Calculated properties

| compound | space group | system | theory | remark | maximum site-projected spin moment [Bohr magnetons] | measured |
|---|---|---|---|---|---|---|
| spinel tricobalt tetroxide | - | - | GGA-PBE | - | 2.287 | ordered moment = 3.02 μB (normal spinel, for Co) |
| NbZr₂TiO₈ | Pmmm | - | rSCAN | - | 0.437 | - |
| MgP₂TiS₆ | C2 | two-dimensional (2D) nanosheet, 2 ML | r²SCAN | not the ground state | 1.270 | - |
| ordered Hf₀.₂₅Zr₀.₇₅O₂ | P4̄m2 | substitutional lanthanum impurity at the zirconium site (LaZr) (site 1 of 2), 8.33% La-doped | PW91 | - | 0.076 | - |
| ordered Ba₀.₅Sr₀.₅TiO₃ | Cm | substitutional phosphorus impurity at the oxygen site (PO) (site 3 of 4), 8.33% P-doped | GGA-PBEsol | - | 0.315 | - |
| α-titanium(III) chloride | R3̄ | - | HSE | - | 0.813 | - |
| ordered Ge₀.₅Si₀.₅CrTe₃ | R3 | - | SCAN | - | 3.294 | - |
| Sr2FeO4 | I4/mmm | (001) surface, 18.7 Å film | GGA-PBE | - | 2.769 | - |
| Li₃CrO₄ (lithium chromate(V)) | Pmn2₁ | - | PBE+U | - | 1.067 | - |
| AlFe₂BiO₆ | R3 | - | GGA-PBEsol | - | 3.640 | - |
| (100)-oriented Mn₂Ba₂OSe₂F₂ surface | I4/mmm | t_film = 6.4 Å | GGA-PBEsol | doubtful | 3.540 | - |
| B2 CoFe | Pm-3m | - | GGA-PBEsol | - | 2.694 | ordered moment = 2.9 μB (for Fe, ordered alloy, neutron diffraction and magnetometer) |
| CsNiCl₃ (cesium nickel trichloride) | P6₃/mmc | - | r²SCAN | - | 1.601 | ordered moment = 1.1 μB (for Ni, neutron diffraction) |
| Sr2MnO4 | I4/mmm | (001) surface, 18.8 Å film | GGA-PBE | not the ground state | 2.635 | - |
| MnBr₂ (manganese bromide) | - | two-dimensional (2D) nanosheet | PBE+U | - | 4.579 | - |
| ordered Hf₀.₂₅Zr₀.₂₅Ti₀.₅O₂ | Imm2 | substitutional aluminum impurity at the titanium site (AlTi) (site 2 of 2), 25% Al-doped | mBJ | - | 0.338 | - |